Calculated properties

Calculations on F5SrTi in No. 15 with PET-OMat-S (machine-learned potential) yield a lowest optical phonon at the zone centre (negative if imaginary) of 33.34 cm⁻¹.
Calculations on HfZrNiS4 in Cm (+1% biaxial strain in the (001) plane) with hybrid DFT (HSE06) yield a volume of 19.4 Å³ per atom.
Calculations on Cu2GeLa2Sn in No. 187 with hybrid DFT (HSE06) yield a density of states within about 0.2 eV of the Fermi level of 0.196 states/eV per atom.
With DFT-PBEsol, we obtain for Sr2Rh3Al in R-3m (on the lattice of Ca2Rh3Al) a resistivity times mean free path, ρλ (along c) of 17.04 10⁻¹⁶ Ω m².
With optB86b-vdW, we obtain for Ge2Hf2NbTa in No. 115 a volume of 18.3 Å³ per atom.
Calculations on As2Pd2Sr in No. 139 with PBEsol+DMFT yield a largest lasting moment of a d shell in the paramagnet of 0.015 μB, a largest instantaneous moment of a d shell of 0.700 μB and a mass enhancement of the quasiparticles of 1.022.
Calculations on AgC2CuV4 in No. 187 with SOGGA11 yield a density of states within about 0.2 eV of the Fermi level of 0.793 states/eV per atom.
With DFT (LDA), we obtain for BeGeNa2S4 in No. 82 a volume of 19.6 Å³ per atom.
With rVV10, we obtain for YSeI in Pmmn (-1% biaxial strain in the (001) plane) a lowest optical phonon at the zone centre (negative if imaginary) of 39.45 cm⁻¹.
Calculations on Cu2MgTe4V in No. 121 with PBEsol+SOC yield a magnetic moment of 0.13 μB per atom.
Calculations on BeCd2S3 in Cmc21 with TASK yield a computed band gap of 3.56 eV.
With DFT-PBEsol, we obtain for NiPtSi in No. 129 a computed band gap of 0.00 eV. Experimentally, NiPtSi (P-62m) has a band gap of 0 eV (metallic, no gap).
Calculations on GeI3Tl in No. 148 with DFT-PBEsol yield an elastic constant C13 of 15.87 GPa, an elastic constant C33 of 25.86 GPa, an elastic constant C44 of 7.32 GPa, a Poisson's ratio (Hill average) of 0.378, a longitudinal speed of sound in a polycrystal of 2.025 km/s and a transverse speed of sound in a polycrystal of 0.896 km/s.
With DFT-PBEsol, we obtain for tetragonal barium peroxide in No. 139 a lowest optical phonon at the zone centre (negative if imaginary) of 162.8 cm⁻¹.
Calculations on MoPd4W in No. 123 with SOGGA yield a density of states within about 0.2 eV of the Fermi level of 0.743 states/eV per atom.
With hybrid DFT (HSE06), we obtain for TaV2Si6 in C222 a computed band gap of 0.00 eV.